Calculated properties

Task: estimate the PBEsol result for CoAuCu2Sn4 (space group P3m1, No. 156) (under uniaxial strain of -2% in the [11-20] direction).
Answer: calculated band-gap energy 0.00 eV

Q: What does MEAM (force field) give for L10 FePt (space group P4/mmm) (-1% biaxial strain in the (001) plane)?
A: The V/N is 13.3 Å3/atom.
In experiments on unstrained FePt (P4/mmm), the volume is 13.70 Å³/atom (diffraction).